BiSbSeTe2 (R3m), sheet, 3 layers by HSE06@PBE (remark: doubtful) -> E_vac − E_VBM 5.53 eV
ordered Cd0.8Zn0.2S (Cm) by Stillinger-Weber (force field) -> Voigt–Reuss–Hill shear modulus 37.01 GPa, Young's modulus (Voigt–Reuss–Hill average) 92.84 GPa, νH 0.254, longitudinal sound speed in the polycrystalline material 4.876 km/s, speed of sound (shear waves, polycrystal) 2.799 km/s, Debye temperature from elastic constants 322.1 K
Sc3AlInN5 (Imm2) by LDA -> calculated band-gap energy 0.71 eV
AuCo3(111) slab (Pm-3m), 8.4 Å film by PBEsol -> maximum local spin moment 1.790 μB
Mo, (001) film, about 8 Å thick by MS2 -> DOS within ~0.2 eV of EF 1.365 states/eV per atom
ordered GaTe0.5Se0.5 (R3m), sheet, 2 layers by PBEsol+D3(BJ) (remark: doubtful) -> E_vac − E_VBM 4.87 eV
pyrite-type PdSe2(010) slab, 6.3 Å film by PBE -> surface energy γ 0.18 J m⁻²
HfN2Ta(11-20) slab (P-6m2), 9.0 Å film by r2SCAN -> electron work function 4.21 eV
MgPb (C2/m) by EAM (force field) -> V/N 25.9 Å³/atom
ordered W0.5Mo0.5S1.5Te0.5 (P3m1), Vac_Te[0] center, 24-atom cell by PBE+D3(BJ) -> mean outward NN displacement Δr around the defect -0.066 Å, largest displacement magnitude among host-lattice atoms 0.089 Å
WCrSi4 (C2/m), (100) surface, 15.3 Å film by rev-vdW-DF2 (remark: doubtful) -> electron work function 4.53 eV
LiPt2 (Fd-3m), Mg_Li center, 1 in 8 by LDA -> DOS within ~0.4 eV of EF 0.368 states/eV per atom
Ge2SiC (P3m1), (11-20) surface, 7.2 Å film by PBE -> surface energy γ 0.61 J m⁻²
chalcopyrite MgP2Si (I-42d) by GW (G0W0 from PBE) -> calculated band-gap energy 2.04 eV [observed: band gap = 2.34 eV (chalcopyrite, UV-vis-NIR transmittance)]
Mg4SnPbP4 (I-42m) by PW91 (remark: doubtful: the cell and its end members may not have kept one structure) -> alloy formation enthalpy from the P-4m2 parent compounds Mg2PbP2 and Mg2SnP2 1.831 meV/atom
BNi2(101) slab (I4/mcm), 4.9 Å film by PBE -> electron work function 4.94 eV
wurtzite CdTe(10-10) slab (P6_3mc), 16.1 Å film by PBE0@PBE -> E_vac − E_VBM 6.12 eV [observed: CdTe (F-43m): ionisation energy = 5.72 eV]
inverse Heusler Mn2RuSi(110) slab (F-43m), 8.1 Å film by PBEsol (remark: doubtful) -> net spin moment 0.87 μB/atom
NbPS(001) slab (Immm), 6.0 Å film by r2SCAN -> surface energy γ 1.47 J m⁻²
AuCu2In2Ni(11-20) slab (P3m1), 6.6 Å film by PBEsol -> surface energy γ 1.07 J m⁻²
GaIn2SSe2 (Cm) by SevenNet-l3i5+D3(BJ) (machine-learned potential) -> Voigt–Reuss–Hill shear modulus 11.35 GPa, Young's modulus (Voigt–Reuss–Hill average) 30.20 GPa
ordered HfS0.5SeTe0.5 (Pm), sheet, 4 layers by PBE+rVV10L -> calculated band-gap energy 0.00 eV
ordered MoS0.5Se1.5 (P2/m), sheet, 1 layer by PBE+D3(BJ) -> calculated band-gap energy 1.56 eV
Ag5Zn3 (Amm2) by r2SCAN -> calculated band-gap energy 0.00 eV
AgInTe2(11-20) slab (R3m), 4.7 Å film by PBE -> CBM depth below vacuum 3.90 eV
FeCo2Pt (Pmmm), neutral Co-on-Pt antisite, 32-atom cell, from the pure elements by PET-OMat-S (machine-learned potential) -> defect formation enthalpy ΔHf 0.40 eV
CaClPSr(110) slab (P4/mmm), 9.1 Å film by PBE (remark: doubtful: it includes the strain energy of another functional's geometry) -> surface energy γ 0.28 J m⁻²
Fe3Ni3Pt2 (P-4m2), Ga_Fe center (next to 4 Fe, 4 Ni and 4 Pt), 8.33% Ga by PBE -> a 3.690 Å, lattice parameter c 7.448 Å, average bond length at the dopant site (12 nearest neighbors) 2.650 Å, volume change per atom 0.436 %
cubic AsGa(110) slab, 12.1 Å film by vdW-DF-C09 -> surface energy γ 0.81 J m⁻² [observed: surface energy = 0.76 J/m² ((110) face, fracture surface energy)]
A15 GeNb3, H_i[0] center, 32-atom cell by PBE -> largest displacement magnitude among host-lattice atoms 0.075 Å
Sc2AlIn3N6 (C2/m), (010) surface, 14.3 Å film by LDA -> calculated min. direct gap 0.699 eV
rock-salt CaTe (Fm-3m) by PBEsol -> calculated band-gap energy 1.35 eV [observed: optical gap = 4.1 eV]